HSE gives ordered BaSn0.5Ge0.5 (Amm2) a V/N of 36.6 Å3/atom.

rVV10 predicts that ordered W0.75Mo0.25Se0.5Te1.5 (P3m1) has a V/N of 25.2 Å3/atom.

When AlSb (F-43m) is measured, the volume is 28.86 Å³/atom (diffraction). HSE gives AlSb (P42/mnm) a V/N of 30.9 Å3/atom.

r²SCAN predicts that Mg5CaSe6 (C2/m) (+1% biaxial strain in the (100) plane) has a V/N of 21.7 Å3/atom.

HSE gives LaAgZnGa2 (F222) a V/N of 20.6 Å3/atom.

optB88-vdW predicts that ordered Hf0.25Zr0.5Ti0.25N (Cmmm) has a V/N of 11.4 Å3/atom.

r2SCAN+D3(BJ)-ATM predicts that LaGa2Ge2 (I4/mmm) has a V/N of 20.9 Å3/atom.

DFT-LDA predicts that elpasolite-type InAgCs2F6 has a V/N of 17.1 Å3/atom.

DFT-LDA predicts that Cs2RbSbF6 (Fm-3m) has a V/N of 20.6 Å3/atom.

SCAN predicts that PtSO4 (I-4) has a V/N of 12.0 Å3/atom.

rev-vdW-DF2 predicts that Ga3BN2P2 (P-4m2) has a V/N of 13.8 Å3/atom.

PET-OMat-S (machine-learned potential) predicts that NiFe2Mn (I4/mmm) has a V/N of 11.3 Å3/atom.